PBEsol run on Pb2SbAsO4I2 [Amm2] (remark: doubtful: two programs disagree under PBEsol) finished: static dielectric constant = 33
r2SCAN run on Zn4SnTe2Se3 [Cm] finished: static dielectric constant = 12
PBEsol run on Pb2AgLiI6 [R3], at 4 GPa finished: static dielectric constant = 15
PBEsol run on CaB2SiS6 [P1] finished: static dielectric constant = 13
r2SCAN run on Ga4ZnP4S [R3m], +0.5% biaxial strain in the (11-20) plane finished: static dielectric constant = 11
PBEsol run on CaSeO4 [I-4] finished: static dielectric constant = 4
PBEsol run on SrO [P63/mmc], started as P63/mmc finished: static dielectric constant = 10; vs observed: SrO (rocksalt, Fm-3m): static permittivity = 13.1
r2SCAN run on SrTiO3 [R-3], +1.5% biaxial strain in the (10-10) plane finished: static dielectric constant = 17; vs observed: unstrained SrTiO3 (perovskite, Pm-3m): static permittivity = 300 (298 K)
PBEsol run on MoCs2O2S2 [C2/c] finished: static dielectric constant = 7
PBEsol run on La4Se3SCl4 [Pm], +2.4% biaxial strain in the (001) plane, other dimensions held (remark: doubtful) finished: static dielectric constant = 23
PBEsol run on YN (yttrium mononitride) [P63/mmc] (remark: doubtful) finished: static dielectric constant = 69
r2SCAN run on CdZn3SSe2Te [P1], +0.8% uniaxial strain along [001] finished: static dielectric constant = 10
PBEsol run on ZnTe (zinc telluride), +3% shear strain between [110] and [001] (remark: doubtful) finished: static dielectric constant = 12; vs observed: unstrained ZnTe (F-43m): static permittivity = 10.1
r2SCAN run on TlCsTeSe4 [Cm] (remark: doubtful) finished: static dielectric constant = 24
PBEsol run on CaZnGeSe4 [I-4] finished: static dielectric constant = 11
r2SCAN run on Au2ThRb2Se4 [C2/m] (remark: doubtful) finished: static dielectric constant = 13
PBEsol run on IrCdAgH6 [F-43m] finished: static dielectric constant = 33
PBEsol run on Pb2TlKBr6 [R3] finished: static dielectric constant = 18
r2SCAN run on Al4SiGe3P4 [Cm], +2% biaxial strain in the (001) plane, other dimensions held (remark: doubtful) finished: static dielectric constant = 11
PBEsol run on AuLaNaP [F-43m] (remark: doubtful) finished: static dielectric constant = 68
r²SCAN+D3(BJ) run on GaAuS2 [I-42m] finished: static dielectric constant = 9
r2SCAN run on SnCdNa2Se2S2 [C2] finished: static dielectric constant = 8
r2SCAN run on Sr4TeSe3 [R-3m] finished: static dielectric constant = 11
PBEsol run on chalcopyrite silver aluminium telluride, -1.6% biaxial strain in the (110) plane (remark: doubtful) finished: static dielectric constant = 11